Computed values

formula & space group & system & functional & remark & result & measured \\
\hline
RhAl7 & Pmmm & - & MACE-MPA-0 (machine-learned potential) & - & lowest zone-center optical phonon frequency (negative if imaginary) 77.98 1/cm & - \\
Al$_{2}$GaInO$_{6}$ & Cm & - & DFT (PBEsol) & - & volume per atom 10.9 Å³/atom & - \\
Pt$_{3}$Ru$_{5}$ & Pmm2 & - & PET-OMAD-S (machine-learned potential) & - & compression modulus 302 GPa & - \\
GeSi3O8 & C2 & -1.6% biaxial strain in the (100) plane & MACE-MPA-0 (machine-learned potential) & - & volume per atom 15.2 Å³/atom & - \\
In2Ga3AlP6 & Cm & at 3 GPa & DFT (r2SCAN) & - & largest Al–ligand distance in the first coordination shell 2.637 Å; ΔV/V$_{0}$ -4.076 % & - \\
cubic GeTe & Fm$\bar{3}$m & - & DFT (PBEsol) & - & G$_{H}$ 47.34 GPa; VRH-averaged elastic modulus E 111.4 GPa; elastic stiffness constant C$_{11}$ 177.2 GPa; elastic stiffness constant C$_{12}$ -2.39 GPa; elastic stiffness constant C$_{44}$ 29.92 GPa & GeTe (R3m): shear modulus 23.4 GPa (ultrasonic pulse-echo time of flight), Young's modulus 50.9 GPa (resonant ultrasound spectroscopy at room temperature) \\
TiMo3N4 & P-6m2 & +0.75% biaxial strain in the (0001) plane & DFT (PBE) & - & DOS within ~0.2 eV of E$_{F}$ 0.474 states/eV per atom; elastic strain energy 2.097 meV per atom; direction-averaged in-plane stress σ$_{ip}$ (positive for tension) 4.569 GPa & - \\
ZnNa$_{2}$SiO$_{4}$ & Pc & -2.4% equibiaxial strain in (001) & DFT (r2SCAN) & doubtful & hole effective mass (harmonic mean over directions) 2.761 mₑ & - \\
NbMo$_{2}$N$_{3}$ & P$\bar{6}$ & uniaxial strain ε = +1.5% along [0001] & DFT (r2SCAN) & - & unit-cell parameter a 5.124 Å; lattice parameter c 2.934 Å; theoretical density 8.135 g/cm3; mean distance to the closest neighbouring atom 2.035 Å; shortest bond length from N to its first coordination sphere 1.970 Å; largest N–ligand distance in the first coordination shell 2.171 Å & - \\
In$_{3}$PAs$_{2}$ & Imm2 & - & DFT (LDA) & doubtful & G$_{H}$ 27.32 GPa; VRH-averaged elastic modulus E 71.66 GPa; polycrystalline Poisson's ratio ν (Hill average) 0.311; empirically estimated Vickers hardness 4.126 GPa; polycrystalline longitudinal sound velocity 4.269 km s⁻¹; transverse sound velocity v$_{t}$ of the polycrystalline aggregate 2.235 km s⁻¹ & - \\
MoTe$_{4}$Br & - & isolated sheet & HSE06@PBE & - & ionization potential (IP) 5.35 eV & - \\
GeSSe & Cc & - & DFT (PBEsol) & - & volume per atom 25.1 Å³/atom & - \\
GeSi3 & Pmn21 & +3% biaxial strain in the (010) plane & DFT (PBEsol) & without LO-TO splitting & highest optical phonon frequency at Γ 472 1/cm & Si0.75Ge0.25 (diamond-type random alloy, Fd-3m): highest zone-centre phonon 502 cm⁻¹ (film, 300 K, Raman scattering) \\
ScBi2AlO6 & R3 & - & DFT (PBEsol) & - & volume per atom 13.0 Å³/atom & - \\
AlMoTiC & P$\bar{3}$m1 & at a pressure of 2 GPa & DFT (PBEsol) & - & lowest zone-center optical phonon frequency (negative if imaginary) 96.55 1/cm & - \\
SiC & I-4m2 & -1% biaxial strain in the (001) plane & GFN1-xTB (tight binding) & - & volume per atom 11.4 Å³/atom & unstrained SiC (R3m): volume 10.33 Å³/atom (diffraction) \\
ordered Si$_{0.5}$Ge$_{0.5}$O$_{2}$ & Cmmm & - & PBE0@PBE & - & calculated band gap 5.39 eV & - \\
InCu$_{2}$BiO$_{4}$ & P2/m & - & PBE+U & - & average electron effective mass 0.59 mₑ & - \\
Zr$_{2}$SrBaO$_{6}$ & P4/mmm & - & WC & - & volume per atom 14.4 Å³/atom & - \\
ZrNCl & - & isolated sheet & HSE06@PBE & - & calculated minimum direct band gap 3.145 eV & - \\
TiCuRbN$_{2}$ & P$\bar{4}$m2 & - & hybrid DFT (HSE06) & - & calculated minimum direct band gap 2.253 eV & - \\
InCdS$_{2}$Cl & P2/m & - & DFT (PBE) & - & average electron effective mass 0.20 mₑ & - \\
PtAs$_{2}$ & C2/c & - & hybrid DFT (HSE06) & - & calculated band gap 0.96 eV & PtAs2 (Pa-3): band gap 0.8 eV (thermal gap) \\
Sc$_{2}$YN$_{3}$ & C2/m & - & SevenNet-l3i5 (machine-learned potential) & - & volume per atom 12.6 Å³/atom & - \\